Computed values

Sc3GaO6 [R3], at 12 GPa by PET-OMat-S (machine-learned potential) -> volume 10.8 Å³ per atom
La2FeVS6 [Fm-3m] by DFT-PBEsol -> volume 18.7 Å³ per atom
WMoN2 [P3m1], P3m1 chemical order, 12% hetero-pairs by PET-OMat-S (machine-learned potential) -> volume 10.2 Å³ per atom
CaBe2Ge2-type SrPd2Sb2 by DFT-r2SCAN -> volume 23.5 Å³ per atom
MoAg [Cmmm] by AM05 -> volume 15.8 Å³ per atom
Al3P2As [P3m1] by DFT-PBE -> volume 21.8 Å³ per atom
Ge3Si3N8 [P-6], +2% biaxial strain parallel to (0001) by PET-OMAD-S (machine-learned potential) -> volume 11.7 Å³ per atom
Co4NiPtCu2 [P2/m] by DFT-PBEsol -> volume 11.4 Å³ per atom
ScInAl2N4 [I-4], -3% biaxial strain parallel to (001) by PET-OMAD-S (machine-learned potential) -> volume 12.2 Å³ per atom
lead sulphide [P6_3/mmc], relaxed from the NiAs structure type by r²SCAN+rVV10 -> volume 26.6 Å³ per atom; vs expt.: PbS (Fm-3m): volume = 26.15 Å³/atom (diffraction)
Nb2Ru3Ag [R-3m] by DFT (LDA) -> volume 15.4 Å³ per atom
RbGa3 [I-4m2], -1.2% biaxial strain parallel to (100) by SevenNet-0+D3(BJ) (machine-learned potential) -> volume 24.6 Å³ per atom
tetragonal dicopper sulfide, +1% axial strain in the [110] direction by DFT-PBEsol -> volume 14.1 Å³ per atom; vs expt.: unstrained Cu2S (P43212): volume = 15.02 Å³/atom (diffraction)
NbTi2TaSi4 [Pmmm], under 16 GPa by DFT-PBEsol -> volume 13.7 Å³ per atom
InAlAsBi [P3m1] by DFT (LDA) -> volume 29.0 Å³ per atom
K2Be2AsSb [P-6m2] by DFT-PBEsol -> volume 24.8 Å³ per atom
cubic perovskite lead titanium oxide by DFT-PBE -> volume 12.5 Å³ per atom; vs expt.: PbTiO3 (P4mm): volume = 12.68 Å³/atom (298 K, diffraction)
HfWTi3C5 [R3m], +2% uniaxial strain along [0001] by DFT-PBEsol -> volume 10.5 Å³ per atom
SnSi3 [P3m1] by DFT-PBEsol -> volume 23.2 Å³ per atom
HfSiO4 [P21/c] by SevenNet-l3i5 (machine-learned potential) -> volume 10.1 Å³ per atom; vs expt.: HfSiO4 (I41/amd): volume = 10.73 Å³/atom (diffraction)
cubic tetranickel nitride, +0.5% biaxial strain parallel to (110) by DFT-PBEsol -> volume 10.0 Å³ per atom
hafnium germanate [P-42_1m] by DFT-PBEsol -> volume 10.9 Å³ per atom; vs expt.: HfGeO4 (I41/a): volume = 10.34 Å³/atom (diffraction)
PbSbAsO6 [P-31c] by MACE-MPA-0 (machine-learned potential) -> volume 14.3 Å³ per atom
Cd5ZnO6 [P-3m1], under 10 GPa by MACE-MPA-0+D3(BJ) (machine-learned potential) -> volume 11.9 Å³ per atom